DFT results

At the r2SCAN level, LaY2Ni4In2 (C2/m) shows a CIE L* of 78, a CIELAB a* (+ red, − green) of 1, a CIE 1976 b* coordinate of 3 and a chroma (C*ab) of 3. According to r2SCAN, Ti2CrIr2PdAl2 (P-4m2) has a principal EFG component Vzz at the Ti site of -0.18 ×10²¹ V/m², an EFG asymmetry parameter η at the Ti site of 0.21, an absolute value of the nuclear quadrupole coupling constant of titanium of 1.06 MHz, a frequency of the uppermost Ti NQR line of 0.227 MHz, a principal EFG component Vzz at the Cr site of 0.80 ×10²¹ V/m² and an EFG asymmetry parameter η at the Cr site of 0.00. According to r²SCAN+rVV10, C10H11N3O2S (Cc) has a C 2p PDOS per atom integrated over occupied states of 2.7, a mean energy of the filled carbon 2p states measured from the valence band edge of -5.41 eV, a H 1s PDOS per atom integrated over occupied states of 0.6, a mean energy of the filled hydrogen 1s states measured from the valence band edge of -6.20 eV, an O 2p PDOS per atom integrated over occupied states of 4.7 and a mean energy of the filled oxygen 2p states measured from the valence band edge of -3.65 eV. At the r2SCAN level, Ba3Ag2In4 (C2/m) shows an electronic density of states at the Fermi level N(EF) of 0.68 per eV per atom. According to r2SCAN, Ca2Zn12Al5 (R-3m) has an average Bader volume of Ca of 14.1 Å^3, an average Bader volume of Zn of 17.8 Å^3 and an average Bader volume of Al of 13.8 Å^3. At the HSE06 level, KCaNpCl6 (P-31c) shows a calculated Eg (direct) of 3.86 eV. According to r2SCAN, K2Li14Zr3O14 (Immm) has a volume per atom of 11 A^3/atom. Measurements on it find a volume of 10.60 Å³/atom (diffraction). At the HSE06 level, Bi6AmO12 (R-3) shows a calculated band gap of 1.0 eV.